DFT results

Compound	Symmetry	System	Theory	Remark	Result	experiment
Ga4TeSe3	P3m1	-	r2SCAN+D4	doubtful: it includes the strain energy of another functional's geometry	energy per atom referenced to the P-3m1-ordered phase with 17% unlike pairs -0.122 meV atom⁻¹	-
Pd3Ag3Sn2	Pmm2	+1% biaxial strain in the (001) plane	PBE	-	length of lattice vector a 4.783 Å; cell length b 5.986 Å; unit-cell edge length c 4.987 Å; ρ_calc 10.24 g/cm3; average distance from each atom to its closest neighbor 2.846 Å; shortest Sn–X distance (X in the first shell) 2.827 Å	-
ScNbO4	Pmn21	-3% uniaxial strain along [001]	PET-OMat-S (machine-learned potential)	-	volume 12 Å3/atom	-
tetragonal bismuth(III) oxybromide	P4/nmm, tetragonal	ε_[100] = -0.75%, uniaxial	rev-vdW-DF2	-	volume 21 Å3/atom	unstrained BiOBr (P4/nmm): volume 20.64 Å³/atom (diffraction)
Ga3Se2S	-	freestanding sheet, +3% in-plane biaxial strain	AM05	-	valence band maximum below the vacuum level 5.7 eV	-
ordered KCl0.5Br0.5	C2/m, monoclinic	+2.25% [100]/[010] shear strain	PBEsol	-	harmonic average of the effective mass of holes over crystal directions 1.563 m_0; elastic strain energy 0.773 meV atom⁻¹; shear stress 0.338 GPa	-
TiHfPb2O6	P4mm, tetragonal	-	PBEsol	-	volume 13 Å3/atom	-
nickel (Ni)	Fm-3m, cubic	-1.5% (001) biaxial strain	MEAM (force field)	-	elastic strain energy 3.907 meV atom⁻¹; average in-plane stress (tensile positive) -3.944 GPa	-
ordered Zr0.5Ti0.5O2	P2/c, monoclinic	+2% (010) biaxial strain	PBEsol	-	largest Zr–ligand distance in the first coordination shell 2.123 Å; out-of-plane strain normal to (010) -2.402 %	-
ordered Mg0.75Cd0.25O	P2/m, monoclinic	cell parameters taken from Mg3ZnO4	SevenNet-0 (machine-learned potential)	-	bulk elastic modulus 201 GPa	-
lanthanum sesquioxide (La2O3)	P6/mmm, hexagonal	-	PBE	-	length of lattice vector a 6.367 Å; unit-cell edge length c 3.285 Å; ρ_calc 4.692 g/cm3; average distance from each atom to its closest neighbor 2.465 Å	La2O3 (hexagonal, P-3m1): density 6.51 g/cm³ (X-ray)
FePt3	P4/mmm	at 6 GPa	PW91	-	magnetic moment per atom 0.0 μB per atom	FePt3 (disordered, Fm-3m) at ambient pressure: saturation moment per atom 1 μB (disordered by plastic deformation, 24.9 at.% Fe)
PbSnSe2	R-3m	-	r2SCAN+rVV10	-	formation energy per atom -0.6 eV/atom	-
TiLa2PbO6	R-3, rhombohedral	under an applied pressure of 4.5 GPa	PBE	-	length of lattice vector a 6.064 Å; unit-cell edge length c 13.86 Å; ρ_calc 7.098 g/cm3; average distance from each atom to its closest neighbor 2.100 Å; shortest La–X distance (X in the first shell) 2.346 Å; largest La–ligand distance in the first coordination shell 2.595 Å	-
VW3S7Se	P3m1, trigonal	-	PBE+rVV10L	-	density of states within about 0.4 eV of the Fermi energy 0.177 states/eV per atom; spin polarization around the Fermi energy -22.70 %; maximum site-projected spin moment 0.693 Bohr magnetons	-
ZnHgSSe	Pmm2, orthorhombic	-	SevenNet-0 (machine-learned potential)	without LO-TO splitting	maximum zone-center phonon frequency (no LO-TO splitting) 228 cm⁻¹	-
YScAlN3	Pm	-	PBE	-	volume 12 Å3/atom	-
ZnSnSSe	-	freestanding sheet, +2% in-plane uniaxial strain perpendicular to the shortest lattice vector, other dimensions fixed	PET-MAD-S 1.6 (machine-learned potential)	doubtful: it relaxed to a cell whose proportions differ from the given one's by over 8%	elastic strain energy 0.406 meV atom⁻¹; 2D uniaxial stress σ (positive in tension) 0.119 N/m	-
MgZnF4	Cmmm	-1.5% biaxial strain in the (001) plane	PET-OMAD-S (machine-learned potential)	-	elastic strain energy 2.661 meV atom⁻¹; average in-plane stress (tensile positive) -2.511 GPa	-
AlTi3N4	C2/m, monoclinic	-	MACE-MPA-0 (machine-learned potential)	-	bulk elastic modulus 244 GPa	-
monoclinic hafnium(IV) oxide	-	-	PBE	-	minimum Hf–neighbor distance d_min 2.054 Å	-
GePb4C5	R3m, rhombohedral	-	optB88-vdW	-	formation energy per atom 1.3 eV/atom	-
Ti5HfC3N3	Cm, monoclinic	+1.2% (100) biaxial strain	GFN1-xTB (tight binding)	-	elastic strain energy 4.077 meV atom⁻¹; average in-plane stress (tensile positive) 5.104 GPa	-
Ni2Co5Fe7	P2/m, monoclinic	-	EAM (force field)	-	volume 11 Å3/atom	-
Ga3B3N4P2	P3m1, trigonal	under an applied pressure of 4.5 GPa	rev-vdW-DF2	-	volume 11 Å3/atom	-
ordered Ta0.5Nb0.5N	P-6m2, hexagonal	ε_biax = +3.6% in the (10-10) plane, all other strains zero	PBEsol+SOC	-	density of states within about 0.2 eV of the Fermi energy 0.203 states/eV per atom; mean magnitude of the group velocity on the Fermi surface 3.855 10⁵ m/s	-
Ni3Pd3PtFe	P-4m2, tetragonal	+2.25% [001]/[100] shear strain	EAM (force field)	-	elastic strain energy 1.624 meV atom⁻¹; shear stress 1.780 GPa	-
2H-tungsten(IV) selenide	-	-1.5% (0001) biaxial strain	PBE+D3(BJ)	-	elastic strain energy 6.868 meV atom⁻¹; average in-plane stress (tensile positive) -3.715 GPa	-
cubic strontium zirconium trioxide	-	under an applied pressure of 5 GPa	LDA	-	electron effective mass m* 0.46 m_0	-
Nb2ZrHfO8	Pmm2, orthorhombic	+2.25% (001) biaxial strain	MACE-MPA-0 (machine-learned potential)	-	elastic strain energy 18.39 meV atom⁻¹; average in-plane stress (tensile positive) 11.40 GPa	-
bcc elemental antimony	-	-	PBE+D3(BJ)	doubtful	E − E(Pm-3m) 152.1 meV atom⁻¹	-
ordered Sn0.2Si0.8C	P3m1, trigonal	-	GFN1-xTB (tight binding)	-	electron effective mass m* 0.78 m_0	-